First-principles data

ordered PtSe0.75S0.25 (Pm-3m) was studied in GGA-PBEsol, where its volume equals 17.2 Å³/atom. Ag2CuAsSe4 (C2) was studied in r²SCAN, where its volume equals 24.3 Å³/atom. Fe3AlSi2 (P4/mmm) was studied in r²SCAN, where its volume equals 10.5 Å³/atom. Within EAM (force field), ZrAg5 (P4/mmm) is found to have a volume of 18.2 Å³/atom. Within r²SCAN, In2Al3P3Sb2 (R3m) is found to have a volume of 26.0 Å³/atom. Within GGA-PBEsol, HfCo2Al5 (I4/mmm) is found to have a volume of 14.1 Å³/atom. Within GGA-PBEsol, ScAuSi (P-6m2) is found to have a volume of 17.3 Å³/atom. Measurements on it find a volume of 17.42 Å³/atom (diffraction). Within GGA-PBEsol, PtCu6 (R-3m) is found to have a volume of 12.0 Å³/atom. Ti2V10Cr3Mo (Pmmm) was studied in PET-OMat-S (machine-learned potential), where its volume equals 13.5 Å³/atom. MgHg3S3Se (R3m) was studied in PET-MAD-S 1.6 (machine-learned potential), where its volume equals 26.1 Å³/atom. Within HSE, PtSnS (Pca2_1) is found to have a volume of 19.2 Å³/atom. Within GGA-PBEsol, Sb2Ga2O4SeS (I4mm) is found to have a volume of 15.8 Å³/atom. Within r²SCAN+D4, Ag5Al (Cmmm) is found to have a volume of 16.6 Å³/atom. TaW4Mo (P2_1/m) was studied in MACE-MPA-0 (machine-learned potential), where its volume equals 16.3 Å³/atom. Ta2NbMo9 (Immm) was studied in GGA-PBEsol, where its volume equals 15.8 Å³/atom. Within r²SCAN+SOC, ScZrTiAl (P4/nmm) is found to have a volume of 19.7 Å³/atom.